At the r²SCAN level, the (001) surface of Fe6CoSi (P4/mmm) (slab: large) shows a meta-GGA (r2SCAN) adsorption energy for *N of -1.63 eV.

At the r²SCAN level, barium orthovanadate (R-3m, No. 166) shows a depth of the electron polaron state below the conduction band minimum of 1.74 eV and an energy gain on self-trapping of an excess electron of 0.72 eV.

At the GGA-PBEsol level, chalcopyrite cadmium silicon arsenide shows a volume per atom of 23.6 Å^3/atom.

According to r²SCAN, Ti3InN (P4/mmm) (no spin) has a heat of formation of -0.97 eV per atom.

According to r²SCAN, the (010) surface of CuCdGaTe3 (Cm) has a VBM depth below vacuum of 4.95 eV.

According to r²SCAN, Mg2TaIr3 (P-3m1) has an area-weighted mean surface energy from the Wulff construction of 2.36 J/m^2, a percentage of total facet area from the dominant form in the equilibrium morphology of 27.8 %, a flatness of the equilibrium crystal habit of 1.04, an elongation ratio of the Wulff shape of 1, a Wulff shape sphericity Ψ of 0.96 and a 5 nm particle formation energy of -0.376 eV per atom.

According to r²SCAN+rVV10, CaAs2O6 (P-31m, No. 162) has a calculated density of 4.64 g/cc, an energy relative to the most stable decomposition products of -84 meV atom⁻¹ and a cohesive energy per atom of 4.83 eV per atom.

At the r²SCAN+rVV10 level, scrutinyite (lead(IV) oxide) shows a volume per atom of 13.5 Å^3/atom. Experimentally, PbO2 (Pbcn) has a volume of 13.49 Å³/atom (diffraction).